Calculated properties

[PBE] calcium magnesium silicide(001) slab (Pnma, orthorhombic), 8.2 Å thick film: theoretical lowest direct band-gap energy E_dir = 0.242 eV; vs experiment: bulk CaMgSi (Pnma): band gap 0.26 eV (photoemission)
[PBEsol] BrCl₅Cs₂Pb₂ (I4/mmm, tetragonal): directional harmonic mean hole mass ⟨1/mh*⟩⁻¹ = 0.169 m_0
[MACE-MPA-0 (machine-learned potential)] AgGeZr (I4/mmm, tetragonal): cell volume per atom = 18.7 Å³ per atom
[HSE06] Os2P2NCl (Pc), (010) surface, 5.6 Å film: valence band maximum below the vacuum level = 5.43 eV
[PBE0@PBE] CuPt-ordered InAlP2 (R3m), (11-20) surface, 4.0 Å film: E_vac − E_CBM = 3.10 eV
[PBEsol] HfZr₅ (P6/mmm, hexagonal): ΔEf = -0.02 eV/atom
[PBEsol] PbSiGe2 (P3m1) (remark: doubtful): avg. Fermi velocity vF = 4.729 10⁵ m/s
[PBE] GeMo₂Si(100) slab (P2₁, monoclinic), 4.9 Å thick film: E_surf = 1.80 J/m^2
[r²SCAN] Pd, (10-10) film, about 9 Å thick: workfunction = 5.19 eV
[rev-vdW-DF2] Hf4ZrSe10 (C2/m): theoretical Eg = 0.29 eV
[PBEsol] hafnium triselenide, 2D sheet: mean NN distance = 2.545 Å, thickness t measured between outermost atomic centres = 6.120 Å, unit cell dimension a = 3.695 Å, unit cell dimension b = 5.324 Å, average bond length from Hf to its 8 closest atoms = 2.741 Å
[LDA] lanthanum, (0001) surface slab, t ≈ 12 Å, outermost La atoms replaced with Y: average DOS within approximately ±0.2 eV of the Fermi level = 1.752 states/eV per atom
[PBEsol] L10 FeNi(110) slab, 7.0 Å thick film: net magnetic moment μ = 1.67 μ_B/atom
[PBEsol] MoGeSi (I4mm), (110) surface, 9.2 Å film: mean NN distance = 2.555 Å, separation of the film's two opposite outermost atomic planes = 7.082 Å, shortest interatomic distance d_min = 2.504 Å
[PBEsol] CoFe₃(010) slab (Cmmm, orthorhombic), 5.9 Å thick film: degree of spin polarisation around EF = -47.19 %, largest local magnetic moment (spin contribution) = 2.643 Bohr magnetons
[LDA] strontium sulfide, (001) surface slab, approximately 9 Å thick: valence band maximum below the vacuum level = 4.72 eV
[PET-MAD-S 1.6 (machine-learned potential)] HgPbSTe(11-20) slab (R3m, rhombohedral), 9.6 Å thick film: E_surf = 0.14 J/m^2
[optB88-vdW] Hf₂Se₃Te₃Zr (Cm, monoclinic): average DOS within approximately ±0.4 eV of the Fermi level = 0.172 states/eV per atom
[r²SCAN] IrLaSi₃ (I4mm, tetragonal), neutral antisite Ir on the Si sublattice (IrSi) (5-fold site), 25-site supercell: average DOS within approximately ±0.4 eV of the Fermi level = 0.324 states/eV per atom
[PET-OMat-S+D3(BJ) (machine-learned potential)] InGaSe2 (R3m), neutral H interstitial, 28-atom cell, from the pure elements: E_form = 0.72 eV
[PBE+D4] CuPt-ordered In2PAs (R3m), (11-20) surface, 10.6 Å film (remark: doubtful: it includes the strain energy of another functional's geometry): E_surf = 0.71 J/m^2
[PBE] Ge₃IrLa(100) slab (I4mm, tetragonal), 8.9 Å thick film: E_surf = 0.95 J/m^2
[MACE-MPA-0 (machine-learned potential)] TiTaNbC3 (Imm2), (010) surface, 8.8 Å film: E_surf = 1.94 J/m^2
[LDA] FeMn (P4/mmm), (101) surface, 4.0 Å film (remark: doubtful: it includes the strain energy of another functional's geometry): E_surf = 3.27 J/m^2